compound & symmetry & system & functional & remark & result & observed \\
\hline
Co$_{3}$Ni$_{4}$Si$_{4}$ & P3m1 & - & MACE-MPA-0 (machine-learned potential) & - & B$_{0}$ 199 GPa & - \\
MgZnO2 & P3m1 & +2.4% biaxial strain in the (0001) plane & DFT-PBE & - & computed E$_{g}$ (direct) 1.591 eV & MgZnO2 (alloy, P63mc): band gap = 4.5 eV (film) \\
Pb2HfGeN4 & Cm & - & DFT-PBE & - & harmonic mean of the directional hole effective masses 0.856 m₀ & - \\
ordered InP$_{0.5}$As$_{0.5}$ & P$\bar{4}$m2 & +3% axial strain in the [001] direction & DFT (LDA) & without LO-TO splitting & ω$_{max}$(Γ) 300 cm-1 & - \\
ordered Sn$_{0.25}$Si$_{0.25}$Ge$_{0.5}$ & P$\bar{4}$m2 & +2.4% axial strain in the [001] direction & DFT-PBE & - & cell volume per atom 26.0 A^3/atom & - \\
HfNbTi$_{2}$O$_{8}$ & Cm & +0.75% (001) biaxial strain & DFT-PBEsol & - & longest O bond length in the first coordination shell 2.279 Å; strain perpendicular to the (001) plane -0.519 % & - \\
HfZr4C2P3 & R-3m & - & SevenNet-0 (machine-learned potential) & - & elastic stiffness constant C$_{44}$ 116.0 GPa; Poisson's ratio (Voigt–Reuss–Hill average) 0.271; isotropic aggregate V$_{P}$ 6.187 km/s; S-wave velocity of the polycrystalline material 3.470 km/s; Debye temperature from elastic constants 454.3 K & - \\
Na$_{2}$GeO$_{2}$ & C2/c & - & DFT-PBEsol & - & electron effective mass m* 0.81 m₀ & - \\
trigonal Te & - & - & PBE+D3 & - & wavenumber of the lowest-lying optical phonon at the Brillouin zone centre (negative if imaginary) 79.34 cm-1 & - \\
rock-salt SnSe & - & - & DFT (r2SCAN) & - & cell volume per atom 27.1 A^3/atom & volume = 27.27 Å³/atom (diffraction) \\
TiNbGe$_{2}$Si$_{2}$ & C2 & - & DFT-PBEsol & - & ρ 6.362 g cm⁻³; mean NN distance 2.577 Å; a-axis lattice constant 4.876 Å; lattice parameter b 8.426 Å; cell parameter along the c axis 4.984 Å; lattice parameter β (conventional cell) 119.3 deg & - \\
Ir3Pt & Cmmm & +0.8% uniaxial strain along [100] & DFT-PBE & - & density of states within about 0.2 eV of the Fermi energy 1.282 states/eV per atom; energy relative to the unstrained structure 1.353 meV atom⁻¹; uniaxial normal stress (compression negative) 3.430 GPa & - \\
CaGa$_{2}$H$_{2}$ & P$\bar{3}$m1 & - & PET-OMat-S (machine-learned potential) & - & elastic stiffness constant C$_{44}$ 31.78 GPa; Poisson's ratio (Voigt–Reuss–Hill average) 0.227; isotropic aggregate V$_{P}$ 4.611 km/s; S-wave velocity of the polycrystalline material 2.739 km/s; Debye temperature from elastic constants 370.7 K & - \\
H$_{2}$FeO$_{2}$ & - & sheet, under an in-plane biaxial strain of -0.5% & DFT (r2SCAN) & - & ionization potential 1.22 eV & - \\
PtCoCu$_{2}$ & R3m & - & SevenNet-l3i5 (machine-learned potential) & - & elastic stiffness constant C$_{44}$ 46.70 GPa; Poisson's ratio (Voigt–Reuss–Hill average) 0.339; isotropic aggregate V$_{P}$ 4.601 km/s; S-wave velocity of the polycrystalline material 2.269 km/s; Debye temperature from elastic constants 324.8 K & - \\
B2 IrAl & - & - & rSCAN & - & mean carrier speed at the Fermi energy 5.026 10⁵ m/s & - \\